{"formula": "tin monosulfide (SnS)", "sg": "#14", "case": "no spin", "lab value": "SnS (Pnma): volume 24.54 Å³/atom (diffraction)", "xc": "r2SCAN+rVV10", "cell volume per atom [Å3/atom]": 24.9}